1. V2O5 (space group P-1), at 3 GPa: r2SCAN volume 12.0 Å³/atom; vs experiment: V2O5 (Pmmn) at ambient pressure: volume = 12.91 Å³/atom (diffraction)
2. SrMgO2 (space group P4/nmm): r2SCAN volume 13.7 Å³/atom
3. 3R-molybdenum diselenide (space group No. 160), biaxially strained by +2.4% in the (0001) plane: r2SCAN+rVV10 volume 21.4 Å³/atom
4. BaInSiF (space group P4/nmm): r2SCAN volume 23.9 Å³/atom